Computed values

TbNi4B [P6/mmm]; PBE; a-axis length: 4.970 Å; lattice constant c: 6.948 Å [experimental value: a = 4.992, c = 6.945 Å (300 K, powder XRD)]